Formula; Symmetry; Case; Functional; Volume per atom [Å^3/atom]; experimental value
W3N8; Cmmm, no. 65; biaxially strained by -0.5% in the (100) plane; rev-vdW-DF2; 12; -
AlGaAsSb; R3m, no. 160; ε_[0001] = +2%, uniaxial; PET-OMat-S (machine-learned potential); 27; -
magnesium germanium nitride; P3m1, no. 156; biaxially strained by -0.75% in the (0001) plane; MACE-MPA-0+D3(BJ) (machine-learned potential); 12; -
Sn2CuIn; Pmma, no. 51; -; DFT-PBE; 25; -
titanium dioxide; P3221, no. 154; -; DFT-PBE; 20; TiO2 (P42/mnm): volume = 10.41 Å³/atom (diffraction)
Zr2NCl; P-6m2, no. 187; biaxially strained by -1.2% in the (0001) plane; PET-OMat-S (machine-learned potential); 15; -
ordered Ta0.75Nb0.25C; P-6m2, no. 187; -; DFT-PBE; 13; -
Ni3CoSi8; C2/m, no. 12; ε_[010] = -0.5%, uniaxial; PET-MAD-S 1.6 (machine-learned potential); 13; -
cubic manganese hexafluorozirconate; Fm-3m, no. 225; -; MACE-MPA-0 (machine-learned potential); 18; -
FeSrO2; P4/mmm, no. 123; -; PET-OMat-S (machine-learned potential); 14; volume = 13.84 Å³/atom (diffraction)
CrMo3N4; C2/m, no. 12; under 10 GPa pressure; SevenNet-l3i5 (machine-learned potential); 10; -
In6NP3Sb2; P3m1, no. 156; -; MACE-MPA-0 (machine-learned potential); 28; -
M'-yttrium tantalate; -; -; vdW-DF; 13; volume = 12.22 Å³/atom (diffraction)
Cr2HfSi2; Pbcm; -; DFT-PBE; 14; -
ordered Ge0.125Si0.875; Pm, no. 6; ε_[001] = +1.2%, uniaxial; GFN1-xTB (tight binding); 22; -
A-type scandia; -; -; DFT-PBE; 11; Sc2O3 (Ia-3): volume = 11.89 Å³/atom (296 K, diffraction)
ordered Ga0.5Al0.5; R-3m, no. 166; biaxially strained by -3% in the (10-10) plane; DFT-PBEsol; 17; -
Zr5C3Si2; R-3m; at 3 GPa; DFT-r2SCAN; 15; -
Ge3Si7; Cm; -0.8% uniaxial strain along [010]; Tersoff (force field); 21; -
L12 ZrIr3; Pm-3m; -; DFT-PBE; 16; volume = 15.33 Å³/atom (diffraction)
zinc-blende SiGe; F-43m; -; DFT-PBE; 22; -
SnO2; C2221; -; MS2; 23; SnO2 (P42/mnm): volume = 11.92 Å³/atom (diffraction)
AuPdTi2; Pmm2, no. 25; ε_[001] = -0.75%, uniaxial; EAM (force field); 17; -
Ga2Zn2Au; Ccc2, no. 37; biaxially strained by -1.5% in the (010) plane; DFT-PBE; 18; -